Mg3Li2Au in P-3m1, (10-10) surface, 8.0 Å film by DFT (PBE) (remark: doubtful: it includes the strain energy of another functional's geometry) → surface formation energy 0.96 J/m²
rhodium(IV) oxide (RhO2) in P4_2/mnm, (001) slab, 6.2 Å film by DFT (PBE) → avg. NN distance rNN 1.897 Å, height difference between the highest and lowest nuclei in the film 4.792 Å, shortest interatomic contact 1.875 Å
lithium copper aluminum oxide (LiCu3Al4O8) in C2, V_O^{0} (site 1 of 4), 32-atom cell by DFT (PBEsol) → calculated largest Eg near the Fermi energy 1.573 eV, calculated highest occupied to lowest unoccupied eigenvalue gap 1.573 eV
Ta2Nb3CN4 in I4/mmm, (110) slab, 8.8 Å film by DFT (PBEsol) → density of states N(E) averaged over approximately EF ± 0.2 eV 0.475 states/eV per atom
indium gallium antimonide (InGaSb2) in P3m1, (11-20) slab, 6.8 Å film by HSE03 → valence band maximum below the vacuum level 5.20 eV
barium strontium ruthenium oxide (BaSrRuO4) in I4mm, (100) slab, 7.8 Å film by DFT (PBEsol) → avg. NN distance rNN 2.140 Å, height difference between the highest and lowest nuclei in the film 6.342 Å, shortest interatomic contact 1.895 Å
SiSn in P3m1, V_Si^{0} (site 2 of 3), 24-atom cell, Si-rich by SCAN (remark: doubtful: it includes the strain energy of another functional's geometry) → defect formation enthalpy ΔHf 1.46 eV
ZnAl2O4 spinel in Fd-3m by MACE-MPA-0 (machine-learned potential) → average volume per atom 9.8 A^3/atom [expt.: volume = 9.44 Å³/atom (diffraction)]